DFT results

MnTe (F-43m) by r2SCAN+rVV10 -> maximum sphere-projected spin moment 4.34 Bohr magnetons [measured: MnTe (P63/mmc): ordered moment = 4.35 μB (single crystal, for Mn, single-crystal neutron diffraction at 90 K)]
MnPtCuZn (#216) by r2SCAN meta-GGA -> maximum sphere-projected spin moment 3.95 Bohr magnetons